Calculated properties

Ag4TeS5 (space group P-1), (1-20) surface by r2SCAN+rVV10 => surface energy 0.47 J/m2
LaCa7N3 (space group P3m1, No. 156) by optB86b-vdW => average volume per atom 26.0 Å³/atom
ZrTbB4 (10-13) (space group P6/mmm, No. 191) by r²SCAN => electron work function 3.06 eV
Bi2ErO4I (space group P4/mmm, No. 123) by BSE on r2SCAN => O K-edge linear dichroism 1.12 Mb, Bethe-Salpeter exciton binding energy Eb of the first O 1s absorption peak -0.9 eV
InAgSeS (space group I212121, No. 24) by HSE06 with spin-orbit coupling where it matters, at 300 K => valence-band DOS effective mass md* from HSE06 0.76 m_0
In3Sc7N2 (space group I4/mmm, No. 139) by r²SCAN => enthalpy of formation -1.09 eV atom⁻¹
MgCd7O8 (space group P3m1) by r2SCANh => enthalpy of formation -1.38 eV atom⁻¹
HfLi2N2 (space group P-3m1, No. 164) by ensemble Monte Carlo (on r2SCAN's valleys corrected by HSE06) => MC-simulated electron mobility μn along the applied field 68 cm2/V·s, mean electron energy ⟨E⟩ (F = 300 kV/cm) 0.059 eV, average electron velocity over the first 50 nm at 300 kV/cm 0.91 10⁷ cm/s, v_drift (electrons, F = 300 kV/cm) 0.93 10⁷ cm/s
Mn3Al5 (space group P4/mmm) by r²SCAN => volumetric mass density 4.37 g/cm3, energy above the convex hull of competing phases 47 meV per atom, cohesive energy Ec 3.69 eV atom⁻¹, DOS(EF) 0.32 per eV per atom
rock-salt zirconium nitride (space group Fm-3m, No. 225) by GGA-PBEsol => calculated E_gap 0.00 eV; vs experiment: band gap = 0 eV (a metal, no gap)
GaY2Se (space group Cmcm, No. 63), temperature: 300, grain: 1 by HSE (remark: without scattering by electrons; metallic, and in good metals electrons carry most of the heat; the lattice part leaves out scattering by electrons, so may be too high) => largest eigenvalue of the κl tensor at 300 K (HSE06 + BTE) 14.03 W/(m·K), direction-averaged LTC in the isotopically pure limit at 300 K (phonon BTE at the HSE06 level) 11.35 W/(m·K), lattice thermal conductivity along the a axis at 300 K from the Boltzmann transport equation with HSE06 12.92 W/(m·K), phononic thermal conductivity κph parallel to the crystallographic b axis at 300 K from the BTE at the HSE06 level 6.15 W/(m·K), κL along c at 300 K (HSE06, phonon BTE) 14.03 W/(m·K)
Zn3As2O6 (space group P21/c) by r²SCAN => net spin moment 0.00 μB/atom